Simulation summary

According to DFT (LDA), WC-type NbN (space group P-6m2, no. 187) (pressure: 2.5 GPa) has a density of states within about 0.2 eV of the Fermi level of 0.123 states/eV per atom.
At the DFT-PBE level, LuCrSn (space group Pnma, no. 62) shows a volume of 22.4 Å³ per atom.
According to DFT-PBEsol, K2WOF4 (space group Cmcm, no. 63) has an energy of formation of -2.28 eV per atom.
At the DFT-PBEsol level, rutile NiF2 (space group P42/mnm, no. 136) (+1.6% axial strain along [110] at fixed cross-section) shows a net moment of 0.00 μB per atom.
According to rigid-ion Morse (force field), Ba2TiSnO6 (space group P4/mmm) has a volume of 13.4 Å³ per atom.
According to DFT-r2SCAN, NiAs-type MoN (space group P63/mmc) has a volume of 10.1 Å³ per atom. In the lab, MoN (P63mc) shows a volume of 10.01 Å³/atom (diffraction).
At the DFT-r2SCAN level, Mo3NbS4Se4 (space group P3m1) (remark: doubtful) shows a density of states within about 0.4 eV of the Fermi level of 0.204 states/eV per atom.
According to r2SCAN+D3(BJ), Se (space group P3121, no. 152) (ε_[0001] = +1.5%, uniaxial) (remark: doubtful: it relaxed to a cell whose proportions differ from the given one's by over 8%) has a mean electron mass of 0.20 electron masses.
According to DFT-PBE, NaCuAlS3 (space group Imm2) has a density of states within about 0.2 eV of the Fermi level of 0.298 states/eV per atom.
According to DFT-PBEsol, YGe2NbO8 (space group I-4, no. 82) (ε_[100] = -1%, uniaxial) has a theoretical band gap of 2.87 eV.
At the r2SCAN+D3(BJ) level, Ca2ScTaO6 (space group P4/mmm, no. 123) shows a volume of 12.7 Å³ per atom.
At the LAK level, Ca2BiTaO6 (space group Pmm2, no. 25) (remark: doubtful: it includes the strain energy of another functional's geometry) shows an energy of formation of -2.65 eV per atom.
According to DFT (LDA), fcc Au has a density of states within about 0.2 eV of the Fermi level of 0.284 states/eV per atom and a mean Fermi velocity of 13.35 10⁵ m/s.
At the DFT-r2SCAN level, Mn3Ir3Sn2 (space group P4mm, no. 99) shows a density of states within about 0.2 eV of the Fermi level of 0.634 states/eV per atom, a spin polarisation near the Fermi level of -40.45 % and a largest spin moment on one atom of 3.426 μB.
According to DFT (LDA), TiNbGe4 (space group F222, no. 22) (remark: doubtful: it includes the strain energy of another functional's geometry) has an energy of formation of -0.47 eV per atom.
At the PET-OMat-S (machine-learned potential) level, SiSn (space group P63mc) shows an energy relative to the I-4m2 structure of -232.4 meV/atom.